AM05 predicts that the (10-10) surface of hcp Ru in P63/mmc (7.0 Å film) has an electron work function of 4.60 eV. In the lab, it shows a work function of 4.6 eV (single crystal, (10-10) face, recommended from several methods).
revPBE gives a (110) slab of W (11.3 Å film) an electron work function of 4.40 eV. In experiments on it, the work function is 5.25 eV ((110) face, clean surface before Cs exposure).
DFT (PBEsol) gives a (11-20) slab of α-CTa2 in P-3m1 (4.6 Å film) an average nearest-neighbor distance of 2.099 Å, a vertical distance between the film's topmost and bottommost nuclei of 3.006 Å and a min. internuclear distance of 2.070 Å.
DFT (PBEsol) gives Na4Mg4Sb3P in Cm an incompressibility of 21 GPa.
r2SCAN meta-GGA gives a (11-20) slab of Ag1 Pd2 Sn2 in P3m1 (4.4 Å film) an electron work function of 4.62 eV.
r2SCAN+rVV10 gives a (110) slab of Ga1 In1 S3 in C2/m (11.0 Å film) (remark: doubtful: it includes the strain energy of another functional's geometry) a surface formation energy of 0.83 J/m^2.
PET-OMat-S+D3(BJ) (machine-learned potential) gives a (11-20) slab of hexagonal CdS (4.2 Å film) a surface formation energy of 0.47 J/m^2.
r2SCAN+rVV10 predicts that a (11-20) slab of Al1 B1 N2 in P3m1 (7.1 Å film) has an electron affinity (EA) of 2.31 eV.
r2SCAN+rVV10 gives As substituting for Se in HfSSe in P-6m2 (1 in 8) (remark: doubtful: it includes the strain energy of another functional's geometry) a substitutional energy of 2.11 eV.
PET-OMat-S (machine-learned potential) predicts that C1 Ge3 in R3m has an incompressibility of 82 GPa.
r2SCAN+D3(BJ) predicts that 3R-WS2 in R3m has an average volume per atom of 18.0 Å3/atom. In experiments on WS2 (R3m), the volume is 17.74 Å³/atom (diffraction).
r2SCAN meta-GGA predicts that a (0001) slab of hexagonal close-packed Re (11.1 Å film) (remark: doubtful: it includes the strain energy of another functional's geometry) has a surface formation energy of 2.83 J/m^2.
DFT (PBE) predicts that the (111) surface of diamond-cubic Ge in Fd-3m (13.3 Å film, hydrogen-capped) has a computed energy gap of 0.26 eV.
DFT (PBE) predicts that a thin (100)-oriented layer of Ta1 W1 (about 11 Å thick, with Ti for the outermost Ta) has an electron work function of 3.78 eV.
DFT (PBEsol) gives a thin (100)-oriented layer of Ge2 Mo1 Si2 W1 (about 8 Å thick (on the ordered crystal's own axes), with V for the outermost Ge) a net magnetic moment μ of 0.15 μB/atom.
DFT (PBE) gives the (11-20) surface of Pb3C2Ge in P3m1 (4.0 Å film) a surface formation energy of 0.48 J/m^2.
PBEsol0 predicts that a (001) slab of Hf1 O4 Ti1 in P2/c (7.6 Å film) has a computed minimum direct energy gap of 4.796 eV.
DFT (PBEsol) gives a (010) slab of B4 Fe1 in Pnnm (13.2 Å film) an electron work function of 5.76 eV.
DFT (PBE) gives a (110) slab of In1 P1 (8.3 Å film) a computed energy gap of 1.33 eV. In the lab, bulk In1 P1 (F-43m) shows a band gap of 1.3 eV (300 K).
DFT-LDA gives Hf2SeTe3 in P3m1 a DOS within ~0.4 eV of E_F of 0.439 states/eV per atom.
r2SCAN meta-GGA predicts that a neutral Al self-interstitial in Al1 Ga1 O6 Sc2 in R3 (40-atom cell, from the pure elements) (remark: doubtful: it includes the strain energy of another functional's geometry) has a ΔE_f of 4.53 eV.
PET-OMat-S (machine-learned potential) gives As5 Ga2 In4 Sb1 in P3m1 a formation energy from the elements of -0.22 eV atom⁻¹.
rSCAN predicts that a (100) film of NbAl3 (about 8 Å thick, with W for the outermost Al) has a DOS within ~0.2 eV of E_F of 0.692 states/eV per atom.
r2SCAN meta-GGA gives the (11-20) surface of Pb2SnSe3 in P-3m1 (8.6 Å film) a surface formation energy of 0.25 J/m^2.
DFT (PBE) predicts that Co1 Cu1 in P63/mmc has a softest optical mode frequency at q = 0 (negative if unstable) of 86.00 cm^-1.
DFT (PBEsol) predicts that a (110) slab of Co1 Mn1 in Pm-3m (7.9 Å film) has an average nearest-neighbor distance of 2.365 Å, a vertical distance between the film's topmost and bottommost nuclei of 6.049 Å and a min. internuclear distance of 2.304 Å.
r2SCAN+rVV10 predicts that Ge replacing Al in Al1 N1 in F-43m (1 in 27) (remark: doubtful: it includes the strain energy of another functional's geometry) has a substitutional energy of 4.58 eV.
DFT (PBE) predicts that the (100) surface of LiBeAs in P4/nmm (14.9 Å film) has a computed minimum direct energy gap of 1.530 eV.
HSE06+D3(BJ) gives Bi1 Na1 S2 in R-3m a computed largest energy gap near the Fermi level of 2.266 eV and a computed energy of the lowest unoccupied state relative to the highest occupied state of 2.266 eV. When Bi1 Na1 S2 (alloy, Fm-3m) is measured, the band gap is 1.4 eV (nanostructure, optical absorption).
r2SCAN+D3(BJ)-ATM predicts that a (110) slab of Nb1 Se8 Ta1 in P422 (8.3 Å film) (remark: doubtful: it includes the strain energy of another functional's geometry) has a surface formation energy of 0.23 J/m^2.
r2SCAN meta-GGA predicts that a (010) slab of Fe1 Sb2 in Pnnm (6.4 Å film) (remark: doubtful) has an electron work function of 4.82 eV.
B3LYP predicts that Al4 As3 P1 in P-43m (remark: doubtful: it includes the strain energy of another functional's geometry) has a mixing energy relative to AlAs and AlP in the F-43m structure of 6.177 meV per atom.